DFT results

formula	space group	system	method	remark	result	experiment
TiC	-	(001) film, about 13 Å thick, with Zr for the outermost Ti	DFT (PBEsol)	-	work function Φ 3.67 eV	-
(100) MnP-type vanadium monosulfide surface	-	film 11.7 angstroms in thickness	DFT (PBE)	-	average nearest-neighbor distance 2.322 Å; slab thickness d between the centres of the outermost atoms 11.89 Å; shortest interatomic distance d_min 2.282 Å	-
Ge3Si	P63mc, No. 186	-	DFT (PBEsol)	-	calculated occupied-unoccupied gap 0.163 eV; calculated largest spacing between adjacent energy levels near the Fermi level 0.260 eV	-
MnP-type IrSi	Pnma	-	rSCAN	doubtful: it includes the strain energy of another functional's geometry	formation energy per atom -0.69 eV/atom	formation enthalpy -0.6675 eV/atom (powder, high-temperature direct synthesis calorimetry)
(11-20) HfTaCN surface	R3m, No. 160	film 6.3 angstroms in thickness	rev-vdW-DF2	-	electronic density of states near the Fermi level (within about 0.2 eV) 0.407 states/eV per atom	-
Li4Cu3AgS4	I-42m, No. 121	-	PET-OMAD-S (machine-learned potential)	-	formation energy per atom -0.72 eV/atom	-
(11-20) Al4P2S3 surface	P-6m2, No. 187	film 11.3 angstroms in thickness	PET-MAD-S 1.6 (machine-learned potential)	-	surface formation energy 0.66 J/m^2	-
Ag5Cl3IBr	Imm2, No. 44	-	DFT (PBEsol)	-	mean atomic volume 22.1 Å3/atom	-